Compound; Space group; System; Functional; Remark; Result; experimental value
Al2CGe; P63/mmc, #194; -; r2SCAN; -; bulk modulus 130 GPa; -
hexagonal rhenium diboride; -; +1% uniaxial strain along [0001]; PBEsol; -; volume 9 Å³/atom; unstrained ReB2 (P63/mmc): volume = 9.08 Å³/atom (diffraction)
HfZrGeSi; P4/mmm; -; r2SCAN; -; bulk modulus 119 GPa; -
Al; Fm-3m; -0.75% biaxial strain in the (001) plane; PBE; -; "density of states within about 0.2 eV of the Fermi level 0.381 states/eV per atom; mean Fermi velocity 14.88 10⁵ m/s; Drude plasma energy (mean over directions) 12.44 eV; Drude plasma energy (in the basal plane) 12.41 eV; Drude plasma energy (along c) 12.50 eV; resistivity times mean free path, ρλ (mean over directions) 5.020 10⁻¹⁶ Ω m²"; unstrained Al (Fm-3m): plasma energy = 15 eV, plasma energy = 12.3 eV (Drude fit to optical data), plasma energy = 14.9 eV, product of resistivity and mean free path = 7.6 10⁻¹⁶ Ω m² (single crystal, by Fuchs' model, residual resistivity against thickness)
half-Heusler SnPdZr; -; -; PET-MAD-S 1.6+D3(BJ) (machine-learned potential); -; volume 21 Å³/atom; volume = 21.05 Å³/atom (diffraction)
In2Ni; I4/mcm, #140; -; r2SCAN; -; density of states within about 0.2 eV of the Fermi level 0.415 states/eV per atom; -
B2AsSb; P-4m2, #115; -; rev-vdW-DF2; -; volume 16 Å³/atom; -
NbTaSi2; P-6m2, #187; -; PET-MAD-S 1.6 (machine-learned potential); without LO-TO splitting; highest zone-center phonon frequency 464 cm-1; -
fluorite-type PtGa2; Fm-3m; +1.12% shear strain between [110] and [001]; r2SCAN; -; lowest optical phonon at the zone centre (negative if imaginary) 164.2 cm⁻¹; -
TiSiC2; P3m1, #156; +2% uniaxial strain along [1-100]; MACE-MPA-0 (machine-learned potential); -; "energy relative to the unstrained cell 2.159 meV/atom; uniaxial stress, positive in tension 3.116 GPa"; -
Ti2RuMo; P4/mmm; -; r2SCAN; -; volume 15 Å³/atom; -
CaAl2Si2-type Cd2BaAs2; -; on the lattice of BaMg2As2; HSE06@PBE; -; calculated band gap 1.0 eV; unstrained Cd2BaAs2 (CaAl2Si2-type trigonal, P-3m1): band gap = 0.4 eV (ceramic, four-probe electrical resistivity versus temperature)
CZGeS (Cu2ZnGeS4); I-42m, #121; on the lattice of Cu2ZnGeSe4; r2SCAN; doubtful: the gap is so narrow that the bands may be crossed or inverted; calculated smallest direct gap 0.129 eV; unstrained Cu2ZnGeS4 (stannite, I-42m): band gap = 2.25 eV (300 K, direct)
AlYN2; P3m1, #156; -; PBE; doubtful: it includes the strain energy of another functional's geometry; formation energy -1.2 eV/atom; -
AuCu3-type In3Y; Pm-3m, #221; +0.5% biaxial strain in the (001) plane; PBEsol; -; "lowest optical phonon at the zone centre (negative if imaginary) 92.00 cm⁻¹; resistivity from phonons at 300 K (in the basal plane) 13.16 μΩ cm; resistivity from phonons at 300 K (along c) 12.54 μΩ cm; electron-phonon coupling constant λ 0.468; electrons' mean free path at 300 K 9.499 nm"; unstrained In3Y (Pm-3m): resistivity = 8 μΩ cm (single crystal, 295 K, four-wire resistance)
zinc-blende beryllium telluride; -; at 4 GPa; PET-OMat-S (machine-learned potential); -; volume 21 Å³/atom; -
fluorite-type Ga2Au; -; +1.2% uniaxial strain along [001]; CHGNet 0.3.0 (machine-learned potential); -; "energy relative to the unstrained cell 0.147 meV/atom; uniaxial stress, positive in tension 0.142 GPa"; -
beta-potassium bismuth disulfide; -; -; PET-OMAD-S (machine-learned potential); -; bulk modulus 40 GPa; -
RuNbGe2; I-4m2, #119; -; PBEsol; without LO-TO splitting; highest zone-center phonon frequency 280 cm-1; -
W2Nb; I4/mmm, #139; -; PBEsol; -; "density of states within about 0.2 eV of the Fermi level 0.397 states/eV per atom; mean Fermi velocity 8.284 10⁵ m/s; shear modulus (Hill average) 123.0 GPa; Young's modulus (Hill average) 321.1 GPa; elastic constant C11 472.6 GPa; elastic constant C12 179.6 GPa"; -
cristobalite-type boron orthophosphate; -; +1.5% biaxial strain in the (001) plane; r2SCAN; -; volume 11 Å³/atom; unstrained BPO4 (I-4): volume = 10.38 Å³/atom (diffraction)
GaSrGeH; P3m1, #156; +1% biaxial strain in the (0001) plane; HSE06@PBE; -; calculated band gap 0.9 eV; -
ZnMgSe2; P3m1, #156; +2% biaxial strain in the (0001) plane; PBEsol+D3; -; calculated smallest direct gap 1.572 eV; -
InAlN2; R-3m, #166; on the lattice of ScInN2; PBEsol; -; "mean distance to the nearest neighbour 2.236 Å; mean distance from the Al site to its 6 nearest neighbours 2.190 Å"; -